Computed values

MACE-MPA-0 (machine-learned potential) run on NbRuN in P4/nmm (remark: without LO-TO splitting) finished: ω_max(Γ) = 445 1/cm
rVV10 run on MnCoAl2 in P4/mmm, No. 123, on the lattice of MnCoZn2 finished: DOS near E_F (about ±0.2 eV) = 0.678 states/eV per atom, average Fermi velocity = 4.285 10⁵ m/s, spin polarisation in the vicinity of the Fermi level = -46.14 %, largest single-site spin moment (m_max) = 2.606 Bohr magnetons, magnetocrystalline anisotropy energy (MAE, easy axis positive) = 0.044 meV/atom, magnetocrystalline anisotropy energy per unit volume (positive values favor an easy axis) = 0.545 MJ/m³
r2SCAN run on Al5AsSe4 in Immm, No. 71 finished: crystal density = 4.453 g cm⁻³, average distance from each atom to its closest neighbor = 2.655 Å, length of lattice vector a = 3.805 Å, cell length b = 5.379 Å, c-axis length = 19.16 Å, average distance from the Al site to its 6 nearest neighbors = 2.698 Å
HSE06 run on Ir2Co3PtAl2 in Pmmm finished: net spin moment = 0.88 μB/atom
HISS run on strontium plumbate (SrPbO3) in R-3c, No. 167 finished: computed bandgap energy = 1.76 eV [expt.: SrPbO3 (Pnma): band gap 1.76 eV (optical)]
rev-vdW-DF2 run on Li2TiBr6 in P-31m finished: formation energy per atom = -1.60 eV per atom
optPBE-vdW run on Ba4SnGeBi4 in Cm, No. 8, +2.4% biaxial strain in the (010) plane finished: volume = 40.3 Å3/atom
LAK run on Be4FeSn in F-43m finished: directionally averaged hole effective mass (harmonic mean) = 0.469 m0
LAK run on Al6AsN5 in P31m finished: volume = 12.0 Å3/atom
r2SCAN run on Li2SnTe3 in Cm, Cm order finished: volume = 32.3 Å3/atom
MS-PBEl run on HfMnAg in I4mm finished: DOS near E_F (about ±0.2 eV) = 0.630 states/eV per atom, average Fermi velocity = 3.884 10⁵ m/s, spin polarisation in the vicinity of the Fermi level = -53.67 %, largest single-site spin moment (m_max) = 3.584 Bohr magnetons
PBEsol run on Ta2VMn3 in P63/mmc finished: DOS near E_F (about ±0.4 eV) = 1.333 states/eV per atom, spin polarisation in the vicinity of the Fermi level = 9.42 %, largest single-site spin moment (m_max) = 0.530 Bohr magnetons
WC run on CdFeC2O6 in R-3, No. 148, spins ferromagnetic finished: net spin moment = 0.40 μB/atom
HSE06 run on IrNiCu2 in C2/m, No. 12 finished: computed bandgap energy = 0.00 eV
HLE17 run on Sc4BiSe3 in Pmmm, +1.2% uniaxial strain along [010] finished: DOS near E_F (about ±0.2 eV) = 0.721 states/eV per atom
SG4 run on Ta5Ga3 in I4/mcm, No. 140 (remark: doubtful: it includes the strain energy of another functional's geometry) finished: formation energy per atom = -0.32 eV per atom [expt.: formation enthalpy -226.4 kJ/mol, or -0.2933 eV/atom (powder, direct synthesis calorimetry at 1373 K)]
PET-OMat-S (machine-learned potential) run on Ni4BPb in P4/mmm finished: polycrystalline shear modulus in the Voigt-Reuss-Hill approximation = 40.95 GPa, Young's modulus (Voigt–Reuss–Hill average) = 111.7 GPa, single-crystal elastic constant C11 = 187.5 GPa, single-crystal elastic constant C12 = 160.3 GPa, single-crystal elastic constant C13 = 81.46 GPa, single-crystal elastic constant C33 = 218.0 GPa
PBEsol run on LaCuF6 in R-3 finished: volume = 14.8 Å3/atom
HSE06 run on Sb3Ga3N5As in P3m1, No. 156 finished: DOS near E_F (about ±0.4 eV) = 0.151 states/eV per atom
HSE06 run on Nb3TiSi2Sn2 in P3m1, No. 156 finished: DOS near E_F (about ±0.2 eV) = 0.348 states/eV per atom
HSE06 run on MoAg4 in I4/mmm, No. 139 finished: formation energy per atom = 0.32 eV per atom
vdW-DF-cx run on Mo2Co3Al in Cmmm, at 2 GPa finished: DOS near E_F (about ±0.2 eV) = 0.793 states/eV per atom
r2SCAN run on Al4PAs3 in Amm2 finished: m_e* = 0.31 m0
r2SCAN run on TaNi6Cd in P4/mmm, No. 123, -2% biaxial strain in the (001) plane finished: ε_zz (z normal to the (001) plane) = 2.498 %